Simulation summary

When NbWO4 in Cmmm is calculated with LDA, the density of states N(E) averaged over approximately E_F ± 0.2 eV is 0.493 states/eV per atom.
When 4H-silver is calculated with r2SCAN+D3(BJ), the density of states N(E) averaged over approximately E_F ± 0.2 eV is 0.262 states/eV per atom, the mean Fermi velocity ⟨v_F⟩ is 14.34 10⁵ m/s and the energy relative to the R-3m phase is 0.63 meV/atom.
We ran r2SCAN+rVV10 on TaSi3C2Ge2 in P3m1, no. 156 (under 4 GPa) and found that its density of states N(E) averaged over approximately E_F ± 0.2 eV is 0.220 states/eV per atom.
When PtNi3Si4 in Pm, no. 6 is calculated with r2SCAN, the density of states N(E) averaged over approximately E_F ± 0.2 eV is 0.279 states/eV per atom.
We ran r2SCAN on ThSbTe in P4/nmm, no. 129 (under biaxial strain of +1% in the (100) plane) (remark: doubtful) and found that its density of states N(E) averaged over approximately E_F ± 0.2 eV is 0.448 states/eV per atom.
When HfCoSi2 in Pmma, no. 51 is calculated with r2SCAN, the density of states N(E) averaged over approximately E_F ± 0.2 eV is 0.718 states/eV per atom.
We ran PBEsol on Nb2S5 in P2/m, no. 10 (under 3 GPa) and found that its density of states N(E) averaged over approximately E_F ± 0.2 eV is 0.587 states/eV per atom.
We ran LDA on BaNi2GaSi in I4mm, no. 107 and found that its density of states N(E) averaged over approximately E_F ± 0.2 eV is 0.491 states/eV per atom.
We ran LDA on ordered Si0.5Sn0.5 in Pm-3m, no. 221 and found that its density of states N(E) averaged over approximately E_F ± 0.2 eV is 0.522 states/eV per atom, its mean Fermi velocity ⟨v_F⟩ is 14.54 10⁵ m/s and its energy relative to the C222 phase is 208.1 meV/atom.
When Sr2ZrCAs4 in C2/m, no. 12 is calculated with r2SCAN, the density of states N(E) averaged over approximately E_F ± 0.2 eV is 0.475 states/eV per atom.
We ran PBEsol on Ag3Sn4 in Amm2, no. 38 and found that its density of states N(E) averaged over approximately E_F ± 0.2 eV is 0.366 states/eV per atom.
We ran r2SCAN on HfV4N5 in Immm, no. 71 (same cell size and shape as HfTi4N5) and found that its density of states N(E) averaged over approximately E_F ± 0.2 eV is 0.720 states/eV per atom.
We ran PBEsol on Pb2NiN2 in I4/mmm, no. 139 and found that its density of states N(E) averaged over approximately E_F ± 0.2 eV is 0.713 states/eV per atom.
We ran r2SCAN on Co2PtPd in Cmmm, no. 65 and found that its density of states N(E) averaged over approximately E_F ± 0.2 eV is 0.826 states/eV per atom, its mean Fermi velocity ⟨v_F⟩ is 3.794 10⁵ m/s, its spin polarization near E_F is -63.04 % and its highest spin moment of any atom is 2.161 Bohr magnetons.
We ran LDA on CdGeO2Br2 in Pmm2, no. 25 (under 3 GPa) and found that its density of states N(E) averaged over approximately E_F ± 0.2 eV is 0.031 states/eV per atom.
When Hg3SSe2 in P-3m1, no. 164 is calculated with r2SCAN+D4 (remark: doubtful), the density of states N(E) averaged over approximately E_F ± 0.2 eV is 0.437 states/eV per atom.
When ordered Sn0.375Si0.125Ge0.5 in P-43m, no. 215 is calculated with optB88-vdW, the density of states N(E) averaged over approximately E_F ± 0.2 eV is 0.016 states/eV per atom.
We ran PBEsol on CaCu5-type LaCo5 in P6/mmm, no. 191 (uniaxially strained by -1.5% along [1-100]) and found that its density of states N(E) averaged over approximately E_F ± 0.2 eV is 1.562 states/eV per atom, its spin polarization near E_F is -79.41 %, its highest spin moment of any atom is 1.452 Bohr magnetons, its E_strain is 0.772 meV/atom and its longitudinal stress in uniaxial tension (+) or compression (−) is -1.391 GPa. When unstrained LaCo5 (P6/mmm) is measured, the ordered moment is 1.6 μB (for Co, 293 K, time-of-flight neutron powder diffraction).
We ran PBEsol on Na2CdGe in F-43m and found that its density of states N(E) averaged over approximately E_F ± 0.2 eV is 0.125 states/eV per atom.
We ran r2SCAN on CuRu3Al2 in P-3m1, no. 164 and found that its density of states N(E) averaged over approximately E_F ± 0.2 eV is 1.069 states/eV per atom.
We ran r2SCAN on hcp lithium and found that its density of states N(E) averaged over approximately E_F ± 0.2 eV is 0.454 states/eV per atom and its mean Fermi velocity ⟨v_F⟩ is 8.674 10⁵ m/s.
We ran PBE on RhCuAl4 in P4/mmm, no. 123 (under 12 GPa) and found that its density of states N(E) averaged over approximately E_F ± 0.2 eV is 0.423 states/eV per atom.
When a 2D slab of WReO6 (biaxial in-plane strain ε = +2.4%) is calculated with r2SCAN (remark: doubtful), the density of states N(E) averaged over approximately E_F ± 0.2 eV is 0.194 states/eV per atom.
When GeSiCSn in P3m1, no. 156 is calculated with LAK, the density of states N(E) averaged over approximately E_F ± 0.2 eV is 0.025 states/eV per atom.
When fluorite-type cobalt disilicide in Fm-3m, no. 225 (under 10 GPa) is calculated with LAK, the density of states N(E) averaged over approximately E_F ± 0.2 eV is 0.310 states/eV per atom and the mean Fermi velocity ⟨v_F⟩ is 7.991 10⁵ m/s.
We ran LDA on Ti4C3N in Pm-3m, no. 221 and found that its density of states N(E) averaged over approximately E_F ± 0.2 eV is 0.216 states/eV per atom.
We ran PBE+D3 on ordered Na0.5Li0.5Sn2As2 in P2/m, no. 10 (under biaxial strain of +1.6% in the (001) plane) and found that its density of states N(E) averaged over approximately E_F ± 0.2 eV is 0.331 states/eV per atom.
When PtNiGe2 in P21/m is calculated with MS2, the density of states N(E) averaged over approximately E_F ± 0.2 eV is 0.340 states/eV per atom.
We ran LDA+SOC on B2 ruthenium aluminide (uniaxially strained by -2.4% along [001]) and found that its density of states N(E) averaged over approximately E_F ± 0.2 eV is 0.779 states/eV per atom and its mean Fermi velocity ⟨v_F⟩ is 5.527 10⁵ m/s.
When ordered GaSb0.75P0.25 in P-43m, no. 215 is calculated with WC (remark: doubtful), the density of states N(E) averaged over approximately E_F ± 0.2 eV is 0.027 states/eV per atom.
When Pd3Bi2AlI2 in I-4m2, no. 119 (under 4.5 GPa) is calculated with rev-vdW-DF2, the density of states N(E) averaged over approximately E_F ± 0.2 eV is 0.330 states/eV per atom.
When Nb4CN3 in Pm, no. 6 (under biaxial strain of -1.5% in the (100) plane) is calculated with PBE, the density of states N(E) averaged over approximately E_F ± 0.2 eV is 0.448 states/eV per atom, the E_strain is 3.450 meV/atom and the mean in-plane stress σ_∥ (positive = tensile) is -2.796 GPa.